DFT results

r2SCAN run on monoclinic Ca5In2 (C2/c), substitutional zinc impurity at the indium site (Zn(In)), 1 in 8 finished: b = 16.15 angstrom, lattice parameter c = 7.214 angstrom, avg. dopant–NN distance (10 neighbors) = 3.429 angstrom, lattice volume change on a per-atom basis = -0.567 %
r2SCAN run on MgAu2Zn5 (C2/m) finished: b = 8.447 angstrom, lattice parameter c = 3.130 angstrom, mass density = 9.531 g/cm^3, mean nearest-neighbor separation = 2.632 angstrom, average distance from Au to its 11 nearest neighbors = 2.777 angstrom
r2SCAN run on monoclinic Hf2Ni2Ti (C2/m), substitutional palladium impurity at the nickel site (Pd(Ni)), 1 in 14 (remark: doubtful: the cells may differ in a second way, such as a distortion that only some of them made, so their differences needn't come from the stated change) finished: b = 8.564 angstrom, lattice volume change on a per-atom basis = 1.070 %
r2SCAN+rVV10 run on orthorhombic AgCNO (Cmcm) finished: b = 10.99 angstrom, lattice parameter c = 5.844 angstrom [experimental value: a = 3.88, b = 10.752, c = 5.804 Å (crystal structure redetermination, on the paper's own axes)]
r2SCAN run on monoclinic Ge5Si (P2_1), substitutional indium impurity at the silicon site (In(Si)), 1 in 4 (remark: doubtful: two programs disagree under PBEsol) finished: b = 7.053 angstrom
r2SCAN run on monoclinic Bi2CsKPb2 (Cm), substitutional tin impurity at the bismuth site (Sn(Bi)), 1 in 12 finished: b = 7.013 angstrom, lattice parameter c = 6.835 angstrom, avg. dopant–NN distance (6 neighbors) = 3.477 angstrom, lattice volume change on a per-atom basis = -1.512 %
HSE06 run on orthorhombic BaO3 (Aea2) finished: b = 7.060 angstrom, lattice parameter c = 6.379 angstrom, mass density = 4.534 g/cm^3, mean nearest-neighbor separation = 1.746 angstrom, average O nearest-neighbor distance = 1.434 angstrom
r2SCAN run on monoclinic Si3W5 (C2/c) finished: b = 9.616 angstrom, lattice parameter c = 4.943 angstrom
r2SCAN run on orthorhombic O4Pb3 (Pbam), substitutional aluminum impurity at the lead site (Al(Pb)) (site 1 of 2), 1 in 12 finished: b = 9.774 angstrom, lattice parameter c = 3.378 angstrom, avg. dopant–NN distance (6 neighbors) = 1.993 angstrom, lattice volume change on a per-atom basis = -4.695 %
rev-vdW-DF2 run on monoclinic As2O2S (C2) (remark: doubtful) finished: b = 4.319 angstrom
r2SCAN run on orthorhombic HgP2Sr2 (Cmc2_1), substitutional sodium impurity at the strontium site (Na(Sr)) (5-fold site), 25% Na (remark: doubtful) finished: b = 16.72 angstrom
r2SCAN+rVV10 run on orthorhombic AgC4N3 (Ima2) (remark: doubtful) finished: b = 9.465 angstrom [experimental value: a = 8.064, b = 9.777, c = 6.279 Å (single crystal, 100 K, single-crystal X-ray diffraction, on the paper's own axes)]
r2SCAN run on orthorhombic B3H8K (Cmcm), substitutional gallium impurity at the boron site (Ga(B)) (4-fold site), 1 in 12 finished: b = 8.188 angstrom, lattice parameter c = 7.939 angstrom, lattice volume change on a per-atom basis = 6.499 %
r2SCAN run on monoclinic Nb2TaW6 (C2/m) finished: b = 4.535 angstrom, lattice parameter c = 5.315 angstrom, mass density = 16.47 g/cm^3, mean nearest-neighbor separation = 2.758 angstrom, β angle of the conventional unit cell = 111.3 degrees, average distance from W to its 8 nearest neighbors = 2.772 angstrom
r2SCAN run on monoclinic CdRbSe2Tl (C2/m), substitutional arsenic impurity at the selenium site (As(Se)) (3-fold site), 1 in 12 finished: b = 4.469 angstrom, avg. dopant–NN distance (3 neighbors) = 2.728 angstrom
r2SCAN run on orthorhombic AuIn2Yb (Cmcm) (remark: doubtful: two programs disagree under PBEsol) finished: b = 10.77 angstrom [experimental value: a = 4.559, b = 10.764, c = 7.552 Å (diffraction, on the paper's own axes)]
r2SCAN run on monoclinic AlH6IO4 (C2/c), substitutional silicon impurity at the aluminum site (Si(Al)), 1 in 4 (remark: doubtful) finished: b = 13.95 angstrom
PBEsol run on orthorhombic AuBaSn (Cmcm) (remark: doubtful: the k-mesh, or the interpolation on it, may be too coarse) finished: b = 8.089 angstrom
r2SCAN run on orthorhombic AsCsNa2 (Pmmn), substitutional cadmium impurity at the sodium site (Cd(Na)), 1 in 16 (remark: doubtful) finished: b = 6.973 angstrom
r2SCAN run on orthorhombic Pb3Se4Sn (Cmmm), substitutional bismuth impurity at the lead site (Bi(Pb)) (site 2 of 2), 16.7% Bi finished: b = 12.27 angstrom, lattice parameter c = 4.323 angstrom, avg. dopant–NN distance (6 neighbors) = 3.019 angstrom, lattice volume change on a per-atom basis = -0.284 %
r2SCAN+D3(BJ) run on monoclinic Au3F8 (P2_1/c), substitutional oxygen impurity at the fluorine site (O(F)) (site 1 of 4), 6.25% O finished: b = 10.50 angstrom, avg. dopant–NN distance (2 neighbors) = 1.923 angstrom, lattice volume change on a per-atom basis = -1.751 %
r2SCAN run on monoclinic ClF2GeRb (P2_1/m) (remark: doubtful) finished: b = 6.136 angstrom, lattice parameter c = 7.356 angstrom
HSE06 run on orthorhombic Fr2O4TaTl (Imm2), substitutional sulfur impurity at the oxygen site (S(O)) (5-fold site), 25% S (remark: doubtful) finished: b = 9.366 angstrom
PBEsol run on orthorhombic AlNd2Ni2 (Immm) finished: b = 5.289 angstrom, mass density = 7.674 g/cm^3, mean nearest-neighbor separation = 2.661 angstrom